Task: estimate the DFT-r2SCAN result for rhombohedral RbTa(BO₃)₂ (R3̄).
Answer: volume 13.2 Å³ per atom

Q: What does DFT-r2SCAN give for hexagonal Bi₂Ge₃O₉ (P6₃/m)?
A: The volume is 15.0 Å³ per atom.
When Bi2Ge3O9 (P63/m) is measured, the volume is 14.86 Å³/atom (diffraction).

Task: estimate the r2SCAN+rVV10 result for ThRh3Si2 (P6/mmm).
Answer: volume 16.3 Å³ per atom

Q: What does optB86b-vdW give for hexagonal NaAs₄O₆Br (P6/mmm)?
A: The volume is 17.4 Å³ per atom.
In the lab, NaAs4O6Br (Pnma) shows a volume of 16.65 Å³/atom (diffraction).

Task: estimate the DFT-PBE result for orthorhombic Ba₄La₂Bi₃ (Fmmm).
Answer: volume 42.1 Å³ per atom

Task: estimate the DFT-r2SCAN result for orthorhombic AcCuSe₂ (Pnma).
Answer: volume 25.5 Å³ per atom

Q: What does DFT-r2SCAN give for monoclinic ThU₃Re₈ (Cm)?
A: The volume is 18.6 Å³ per atom.

Q: What does DFT-r2SCAN give for cubic Hg₃Se₂Cl₂ (I2₁3)?
A: The volume is 27.7 Å³ per atom.
Experiment gives it a volume of 26.56 Å³/atom (diffraction).

Task: estimate the DFT-r2SCAN result for MgAs4 (P41212).
Answer: volume 23.5 Å³ per atom
Experiment gives it a volume of 22.91 Å³/atom (diffraction).

Task: estimate the DFT-r2SCAN result for Ir4In3GeB2 (C2).
Answer: volume 15.5 Å³ per atom

Q: What does r2SCAN+rVV10 give for tetragonal LiReO₂F₄ (P4̄2₁m)?
A: The volume is 11.8 Å³ per atom.

Q: What does r2SCAN+rVV10 give for orthorhombic SrPdSb (Pnma)?
A: The volume is 24.5 Å³ per atom.